Within DFT (PBEsol), cubic perovskite KSnI3 (Pm-3m) (pressure: 8 GPa) is found to have a calculated energy band gap of 0.00 eV. Within DFT (PBEsol), PdNi3Sn4 (Pm) (+3% biaxial strain in the (100) plane) is found to have a density of electronic states g(E) within roughly 0.2 eV on either side of the Fermi level of 0.366 states/eV per atom and an avg. in-plane stress (+ = tension) of 0.551 GPa. antifluorite Li2Te (uniaxial strain ∥ [001]: +0.75%) was studied in PBE0@PBE, where its calculated direct gap E_g,dir equals 4.537 eV. Within r2SCAN meta-GGA, VSnTe4 (P2/m) (remark: not the ground state) is found to have a magnetic moment of 0.23 μB per atom. Within DFT-LDA, YAlPAs (R3m) (constrained to the InAlPAs lattice) is found to have a lowest zone-center optical phonon frequency (negative if imaginary) of -40.36 cm-1. Within PET-OMat-S (machine-learned potential), IrCuAl2 (P4/mmm) (remark: without LO-TO splitting) is found to have a maximum zone-center phonon frequency (no LO-TO splitting) of 370 cm-1. 4H-Ge was studied in DFT (PBEsol), where its lowest zone-center optical phonon frequency (negative if imaginary) equals 46.62 cm-1. Within HSE06@PBE, ZrPtP2Cl2 (Pm) is found to have a calculated direct gap E_g,dir of 0.533 eV. BaTi2Sb2S (P4/mmm) (uniaxial strain ∥ [001]: -0.8%) was studied in DFT (PBEsol), where its density of electronic states g(E) within roughly 0.2 eV on either side of the Fermi level equals 0.908 states/eV per atom, its spin polarization around the Fermi energy equals 23.24 %, its largest atomic spin magnetic moment equals 0.522 μ_B, its strain energy per atom equals 0.309 meV/atom and its uniaxial stress σ (positive in tension) equals -0.639 GPa. Within DFT (PBEsol), GaAlAsSb (R3m) (applied [1-100]–[11-20] shear of +3%) is found to have a mean nearest-neighbour distance of 2.502 Å, a shortest As–neighbor distance in the first coordination shell of 2.459 Å and a first-shell As bond distance (max.) of 2.534 Å. GaAlBSb3 (Cm) was studied in rev-vdW-DF2, where its volume per atom equals 24.5 Å3/atom. Within DFT (PBE), w-BN (P63mc) (biaxially strained by +1% in the (0001) plane) is found to have a strain energy per atom of 3.738 meV/atom and an avg. in-plane stress (+ = tension) of 9.997 GPa. SnTiMoSe6 (Cm) was studied in rev-vdW-DF2, where its ρ equals 6.025 g cm⁻³, its mean nearest-neighbour distance equals 2.583 Å, its a-axis length equals 13.80 Å, its b lattice parameter equals 3.502 Å, its c-axis length equals 8.679 Å and its lattice parameter β (conventional cell) equals 104.6 deg. TlInI2 (P4/mmm) was studied in r²SCAN+rVV10, where its calculated energy band gap equals 1.13 eV. As measured, LaPt (Cmcm) has a formation enthalpy of -199 kJ/mol (298 K, high temperature calorimetry). Within PET-OMat-S (machine-learned potential), LaPt (Cmcm) is found to have a formation energy of -1.18 eV per atom. Within WC, wurtzite AlSb (biaxially strained by -0.5% in the (11-20) plane) is found to have a strain energy per atom of 0.501 meV/atom and an avg. in-plane stress (+ = tension) of -0.550 GPa. Within PET-OMat-S (machine-learned potential), Ni3In2 (R-3m) is found to have a Voigt–Reuss–Hill shear modulus of 47.38 GPa, a VRH-averaged elastic modulus E of 124.0 GPa, a second-order elastic constant C11 of 185.8 GPa, a second-order elastic constant C12 of 87.76 GPa, a second-order elastic constant C13 of 56.94 GPa and a second-order elastic constant C33 of 199.3 GPa. MnFe3Pd2Pt2 (P4mm) was studied in DFT (PBE), where its magnetic moment equals 1.76 μB per atom. Experiment gives unstrained ZnS (F-43m) a highest zone-centre phonon of 276.9 cm⁻¹ (inelastic neutron scattering at room temperature). Within PET-MAD-S 1.6 (machine-learned potential), sphalerite (ZnS) (+2% strain along [111], no Poisson relaxation) (remark: without LO-TO splitting) is found to have a maximum zone-center phonon frequency (no LO-TO splitting) of 270 cm-1. Within DFT (PBEsol), Al2ScN3 (P3m1) (uniaxial strain ∥ [1-100]: +4.5%) (remark: without LO-TO splitting) is found to have a maximum zone-center phonon frequency (no LO-TO splitting) of 784 cm-1. In2AlGaO6 (R3) (applied [1-100]–[0001] shear of +1.5%) was studied in GLLB-SC, where its electron effective mass equals 0.29 mₑ. Pd6Ge2Si (P-62m) (ordered, space group P-62m, 50% unlike pairs) was studied in SevenNet-l3i5 (machine-learned potential), where its volume per atom equals 15.1 Å3/atom. In the lab, FeGaO3 (Pna21) at ambient pressure shows an ordered moment of 3.9 μB (for Fe, Fe1 site). In the lab, FeGaO3 (rhombohedral, R3c) shows a band gap of 2.26 eV (film, nanostructure, UV-vis absorption). Within HSE06 hybrid DFT, FeGaO3 (R32) (pressure: 4 GPa) is found to have a calculated direct gap E_g,dir of 3.862 eV and a largest atomic spin magnetic moment of 3.922 μ_B. alpha-NaAlO2 was studied in HSEsol, where its calculated direct gap E_g,dir equals 6.683 eV. AlB2-type TiB2 (P6/mmm) was studied in TPSS, where its density of electronic states g(E) within roughly 0.2 eV on either side of the Fermi level equals 0.134 states/eV per atom. Hf2SnGeO8 (Cmmm) (biaxially strained by -0.5% in the (001) plane) was studied in DFT (PBEsol), where its static relative permittivity equals 18.5. Within PET-OMat-S (machine-learned potential), Pt2PdNiGe4 (Pm) (remark: without LO-TO splitting) is found to have a maximum zone-center phonon frequency (no LO-TO splitting) of 248 cm-1. Experimentally, unstrained ZrV2 (Fd-3m) has a volume of 17.01 Å³/atom (diffraction). Within r2SCAN meta-GGA, C15 ZrV2 (biaxially strained by +2.4% in the (001) plane) is found to have a volume per atom of 16.5 Å3/atom. Zr3SiO8 (P2/m) (pressure: 10 GPa) was studied in rigid-ion Morse (force field), where its volume per atom equals 11.3 Å3/atom. Within DFT (PBEsol), Re4SeTe7 (P3m1) (remark: doubtful: it includes the strain energy of another functional's geometry) is found to have a formation energy of 0.16 eV per atom. Within PBE+D3(BJ), Bi2Sb2Se3Te3 (Cm) (-1.5% biaxial strain in the (001) plane) is found to have a strain energy per atom of 2.636 meV/atom and an avg. in-plane stress (+ = tension) of -0.952 GPa. Within DFT (PBE), MnCu7Sb4 (Amm2) (-2% uniaxial strain along [001]) is found to have a density of electronic states g(E) within roughly 0.4 eV on either side of the Fermi level of 0.395 states/eV per atom, a spin polarization around the Fermi energy of -14.70 %, a largest atomic spin magnetic moment of 3.121 μ_B, a strain energy per atom of 2.117 meV/atom and a uniaxial stress σ (positive in tension) of -1.972 GPa.